Calculated properties

Fe$_{2}$PdMnCo$_{5}$ (space group Cm) by PET-OMat-S (machine-learned potential) -> Voigt–Reuss–Hill shear modulus 121.1 GPa, VRH-averaged elastic modulus E 257.4 GPa, ω$_{max}$(Γ) of the simulation cell 275.5 cm^-1, ΔH$_{mix}$ relative to Fe$_{2}$PdMn$_{6}$ (C2/m) and Fe$_{2}$PdCo$_{6}$ (C2/m) 28.10 meV atom⁻¹, Hill-averaged Poisson ratio 0.063, polycrystalline longitudinal sound velocity 5.211 km s⁻¹
Co5PdHfGe4 (space group Amm2) by PET-OMat-S (machine-learned potential) -> Voigt–Reuss–Hill shear modulus 67.28 GPa, VRH-averaged elastic modulus E 178.0 GPa, ω$_{max}$(Γ) of the simulation cell 323.7 cm^-1, ΔH$_{mix}$ relative to Co$_{6}$HfGe$_{4}$ (P$\bar{6}$m2) and Pd$_{6}$HfGe$_{4}$ (P$\bar{6}$m2) 22.35 meV atom⁻¹, Hill-averaged Poisson ratio 0.323, polycrystalline longitudinal sound velocity 5.151 km s⁻¹
H3SeBr (space group R3m) by PET-MAD-S 1.6+D3(BJ) (machine-learned potential) (remark: doubtful: it relaxed to a cell whose proportions differ from the given one's by over 8%) -> Voigt–Reuss–Hill shear modulus 6.22 GPa, VRH-averaged elastic modulus E 16.31 GPa, elastic constant C$_{11}$ 31.64 GPa, elastic constant C$_{12}$ 15.53 GPa, elastic constant C$_{13}$ 11.90 GPa, elastic constant C$_{33}$ 11.78 GPa
ordered Zn$_{0.25}$Hg$_{0.75}$Se (space group Cm) by PBEsol -> Voigt–Reuss–Hill shear modulus 16.05 GPa, VRH-averaged elastic modulus E 43.67 GPa, ω$_{max}$(Γ) of the simulation cell 193.5 cm^-1, ΔH$_{mix}$ relative to ZnSe (P63mc) and HgSe (P63mc) 17.20 meV atom⁻¹, Hill-averaged Poisson ratio 0.360, polycrystalline longitudinal sound velocity 3.123 km s⁻¹
BaScP (space group P4/nmm) by PET-MAD-S 1.6 (machine-learned potential) -> Voigt–Reuss–Hill shear modulus 10.81 GPa, VRH-averaged elastic modulus E 28.51 GPa, elastic constant C$_{11}$ 72.09 GPa, elastic constant C$_{12}$ 23.11 GPa, elastic constant C$_{13}$ 11.05 GPa, elastic constant C$_{33}$ 28.75 GPa
ZrCl2Br2 (space group P2/c) by PET-MAD-S 1.6+D3(BJ) (machine-learned potential) -> Voigt–Reuss–Hill shear modulus 6.78 GPa, VRH-averaged elastic modulus E 17.37 GPa, Hill-averaged Poisson ratio 0.280
CaMg$_{3}$O$_{12}$ (space group C2) by MACE-MPA-0+D3(BJ) (machine-learned potential) -> Voigt–Reuss–Hill shear modulus 40.18 GPa, VRH-averaged elastic modulus E 106.7 GPa, ω$_{max}$(Γ) of the simulation cell 897.5 cm^-1, ΔH$_{mix}$ relative to CaO$_{3}$ (Aea2) and MgO$_{3}$ (Aea2) 6.735 meV atom⁻¹, Hill-averaged Poisson ratio 0.328, polycrystalline longitudinal sound velocity 7.167 km s⁻¹
ordered Cu$_{2}$CdSiTe$_{1.5}$S$_{2.5}$ (space group Pm) by SevenNet-l3i5+D3(BJ) (machine-learned potential) -> Voigt–Reuss–Hill shear modulus 16.83 GPa, VRH-averaged elastic modulus E 46.44 GPa, ω$_{max}$(Γ) of the simulation cell 482.2 cm^-1, ΔH$_{mix}$ relative to Cu$_{2}$CdSiS$_{4}$ (Pmn21) and Cu$_{2}$CdSiTe$_{4}$ (Pmn21) 49.62 meV atom⁻¹, Hill-averaged Poisson ratio 0.380, polycrystalline longitudinal sound velocity 4.101 km s⁻¹
V$_{2}$AlN (space group P6$_{3}$/mmc) by PET-OMat-S (machine-learned potential) -> Voigt–Reuss–Hill shear modulus 108.2 GPa, VRH-averaged elastic modulus E 265.6 GPa, elastic constant C$_{11}$ 287.1 GPa, elastic constant C$_{12}$ 55.26 GPa, elastic constant C$_{13}$ 122.0 GPa, elastic constant C$_{33}$ 307.9 GPa
MgRhSb (space group F-43m) by PET-OMat-S (machine-learned potential) -> Voigt–Reuss–Hill shear modulus 32.73 GPa, VRH-averaged elastic modulus E 87.68 GPa, elastic constant C$_{11}$ 129.8 GPa, elastic constant C$_{12}$ 71.88 GPa, elastic constant C$_{44}$ 35.53 GPa, Hill-averaged Poisson ratio 0.340
Hf3Zr2Mn (space group Cmmm) by MACE-MPA-0 (machine-learned potential) -> Voigt–Reuss–Hill shear modulus 43.60 GPa, VRH-averaged elastic modulus E 115.5 GPa, Hill-averaged Poisson ratio 0.325, polycrystalline longitudinal sound velocity 4.004 km s⁻¹, aggregate shear-wave velocity V$_{S}$ 2.039 km s⁻¹, elastic-constant Debye temperature T$_{D}$ 249.0 K
BaAgAsTe₃ (space group P2₁/m) by PET-OMAD-S (machine-learned potential) -> Voigt–Reuss–Hill shear modulus 15.77 GPa, VRH-averaged elastic modulus E 40.10 GPa, Hill-averaged Poisson ratio 0.271, polycrystalline longitudinal sound velocity 2.793 km s⁻¹, aggregate shear-wave velocity V$_{S}$ 1.564 km s⁻¹, elastic-constant Debye temperature T$_{D}$ 166.5 K
Co3PdNi2 (space group P3m1) by MACE-MPA-0 (machine-learned potential) -> Voigt–Reuss–Hill shear modulus 97.94 GPa, VRH-averaged elastic modulus E 252.0 GPa, elastic constant C$_{11}$ 344.7 GPa, elastic constant C$_{12}$ 141.2 GPa, elastic constant C$_{13}$ 105.7 GPa, elastic constant C$_{33}$ 373.5 GPa
Nb$_{2}$O$_{5}$ (space group C2/m) by HSE06 -> Voigt–Reuss–Hill shear modulus 25.46 GPa, VRH-averaged elastic modulus E 67.75 GPa, Hill-averaged Poisson ratio 0.330, polycrystalline longitudinal sound velocity 5.303 km s⁻¹, aggregate shear-wave velocity V$_{S}$ 2.669 km s⁻¹, elastic-constant Debye temperature T$_{D}$ 342.3 K; vs measured: Nb2O5 (P2/m): shear modulus = 58.5 GPa (polycrystal, 295 K, sonic resonance), Poisson's ratio = 0.32 (polycrystal, 295 K, sonic resonance); Nb2O5 (phase not stated): Young's modulus = 180 GPa (298 K)
PdGa$_{3}$ (space group Cmcm) by PET-MAD-S 1.6 (machine-learned potential) -> Voigt–Reuss–Hill shear modulus 21.05 GPa, VRH-averaged elastic modulus E 57.85 GPa, Hill-averaged Poisson ratio 0.374, polycrystalline longitudinal sound velocity 3.624 km s⁻¹, aggregate shear-wave velocity V$_{S}$ 1.626 km s⁻¹, elastic-constant Debye temperature T$_{D}$ 214.7 K
RuRh4 (space group C2/m) by SevenNet-0 (machine-learned potential) -> Voigt–Reuss–Hill shear modulus 55.42 GPa, VRH-averaged elastic modulus E 154.6 GPa, elastic constant C$_{11}$ 338.3 GPa, elastic constant C$_{12}$ 209.1 GPa, elastic constant C$_{13}$ 193.1 GPa, elastic constant C$_{33}$ 337.8 GPa